DFT results

Task: estimate the r2SCAN result for tetragonal SnAl$_{4}$Sb$_{2}$Te (space group P-42m, no. 111).
Answer: atomic volume 29.9 Å^3/atom

Task: estimate the r2SCAN result for orthorhombic NbHf$_{17}$ScBe$_{18}$Te$_{18}$ (space group Pmm2, no. 25).
Answer: atomic volume 21.0 Å^3/atom

Q: What does r2SCAN+U give for FeAsO4 (space group Pnma)?
A: The atomic volume is 12.4 Å^3/atom.
In the lab, FeAsO4 (P21/c) shows a volume of 12.36 Å³/atom (diffraction).

Task: estimate the r2SCAN result for Cs4NiPtAs4 (space group C2/m).
Answer: atomic volume 33.3 Å^3/atom

Q: What does r2SCAN give for orthorhombic Sn$_{3}$NiCo (space group Pnnm, no. 58)?
A: The atomic volume is 18.5 Å^3/atom.

Q: What does r2SCAN give for orthorhombic TaCaSbO$_{6}$ (space group Pna2$_{1}$, no. 33)?
A: The atomic volume is 12.4 Å^3/atom.

Q: What does HSE06 give for monoclinic Ag$_{2}$GeBr$_{4}$ (space group Cm, no. 8)?
A: The atomic volume is 29.2 Å^3/atom.

Task: estimate the r2SCAN+rVV10 result for w-BN (space group P6$_{3}$mc, no. 186).
Answer: atomic volume 5.9 Å^3/atom
As measured, BN (F-43m) has a volume of 5.91 Å³/atom (diffraction).

Task: estimate the r2SCAN result for monoclinic CuIrNd$_{2}$ (space group P2$_{1}$/m, no. 11).
Answer: atomic volume 23.3 Å^3/atom

Task: estimate the r2SCAN result for Ru4Ta5O18 (space group P42/mnm).
Answer: atomic volume 11.2 Å^3/atom

Task: estimate the r2SCAN result for CsTi4Ru10Al4Sb2 (space group I4/mmm).
Answer: atomic volume 17.4 Å^3/atom

Task: estimate the r2SCAN result for Sc7C2O6 (space group Fm-3m).
Answer: atomic volume 12.0 Å^3/atom

Q: What does r2SCAN give for tetragonal Th$_{2}$Sr$_{2}$GeSe$_{3}$ (space group I4/mmm, no. 139)?
A: The atomic volume is 28.4 Å^3/atom.

Q: What does HSE06 give for TaSi4N7 (space group P63mc)?
A: The atomic volume is 11.3 Å^3/atom.

Q: What does r2SCAN give for monoclinic BiCsO$_{2}$ (space group C2/c, no. 15)?
A: The atomic volume is 24.6 Å^3/atom.

Q: What does r2SCAN+D4 give for Ga2SiS2 (space group P-3m1)?
A: The atomic volume is 21.4 Å^3/atom.

Q: What does r2SCAN give for cubic PdHfGe (space group F-43m, no. 216)?
A: The atomic volume is 18.9 Å^3/atom.

Task: estimate the HSE06 result for tetragonal V$_{2}$O$_{5}$ (space group P4mm, no. 99).
Answer: atomic volume 14.1 Å^3/atom
As measured, V2O5 (Pmmn) has a volume of 12.91 Å³/atom (diffraction).

Q: What does PBEsol give for monoclinic PtW (space group P2/m, no. 10)?
A: The atomic volume is 15.2 Å^3/atom.

Task: estimate the r2SCAN result for trigonal CuSrC (space group P-3m1, no. 164).
Answer: atomic volume 22.0 Å^3/atom

Task: estimate the r2SCAN+rVV10 result for trigonal CaC$_{2}$ (space group P-3m1, no. 164).
Answer: atomic volume 18.9 Å^3/atom
Experimentally, CaC2 (P-1) has a volume of 16.32 Å³/atom (diffraction).

Task: estimate the r2SCAN result for orthorhombic NbRbB$_{2}$O$_{6}$ (space group Cmc2$_{1}$, no. 36).
Answer: atomic volume 15.3 Å^3/atom
Experiment gives NbRbB2O6 (Pc) a volume of 13.71 Å³/atom (diffraction).

Task: estimate the r2SCAN+rVV10 result for PrCdPSe (space group P3m1).
Answer: atomic volume 27.1 Å^3/atom

Task: estimate the r2SCAN+rVV10 result for β-TiBa$_{2}$O$_{4}$.
Answer: atomic volume 17.5 Å^3/atom
In the lab, it shows a volume of 17.65 Å³/atom (diffraction).